With HSE06 hybrid DFT, we obtain for GaAlBAs2P (P21) a mean atomic volume of 18.7 Å³ per atom. With SG4, we obtain for W5Ta (P4/mmm) (+2% biaxial strain in the (001) plane) an electronic density of states near the Fermi level (within about 0.2 eV) of 0.380 states/eV per atom, an energy difference ΔE with respect to the unstrained lattice of 19.87 meV per atom and an average of the two in-plane principal stresses (tension taken as positive) of 9.857 GPa. Calculations on monoclinic barium gadolinium selenide BaGd$_2$Se$_3$ (C2/m) (ε$_{biax}$ = +0.8% in the (100) plane) with HSE06 hybrid DFT yield a net magnetization of 0.00 μB/atom. With r2SCAN meta-GGA, we obtain for BaScCoO6 (P312) a mean atomic volume of 14.9 Å³ per atom. With DFT (PBEsol), we obtain for Cu2LaNi2Sc (No. 164) an electronic density of states near the Fermi level (within about 0.2 eV) of 0.648 states/eV per atom. Calculations on tetragonal nickel lithium phosphide Ni$_5$LiP (P4/mmm) with DFT (PBEsol) yield a mean atomic volume of 10.9 Å³ per atom. Calculations on tetragonal Sb4 Sc5 Se1 (I4/m) with r2SCAN meta-GGA yield an electronic density of states near the Fermi level (within about 0.2 eV) of 0.261 states/eV per atom, a G$_H$ of 44.95 GPa, a VRH Young's modulus of 111.8 GPa, a second-order elastic constant C$_{11}$ of 153.5 GPa, a second-order elastic constant C$_{12}$ of 40.59 GPa and a second-order elastic constant C$_{13}$ of 24.93 GPa. With WC, we obtain for CsSnH (P21/m) a calculated band-gap energy of 0.52 eV. Measurements on Cs2AgBiBr6 (Fm-3m) find a smallest direct gap of 2.5 eV (film, optical absorption). Calculations on elpasolite cesium silver bismuth bromide (ε$_{biax}$ = +2.4% in the (001) plane) with DFT (PBEsol) yield a calculated min. direct gap of 2.201 eV. With r2SCAN meta-GGA, we obtain for Y3MnAl3Pb2 (P-62m) an electronic density of states near the Fermi level (within about 0.2 eV) of 0.524 states/eV per atom, a DOS spin polarization near E$_F$ of -19.83 % and a highest spin moment of any atom of 3.337 μB. Calculations on rhombohedral barium lanthanum tantalum oxide Ba$_2$LaTaO$_6$ (R$\bar{3}$) (-1.5% biaxial strain in (11$\bar{2}$0), no Poisson relaxation) with mBJ (remark: doubtful: the cells may differ in a second way, such as a distortion that only some of them made, so their differences needn't come from the stated change) yield a calculated min. direct gap of 5.095 eV. With PET-OMAD-S (machine-learned potential), we obtain for orthorhombic Pt-Al compound Pt$_5$Al$_3$ (Pbam) a compression modulus of 207 GPa.